cubic SrRuO3, under 5 GPa pressure by DFT (PBEsol) => volume 11.6 Å³ per atom [measured: SrRuO3 (Pnma) at ambient pressure: volume = 12.08 Å³/atom (diffraction)]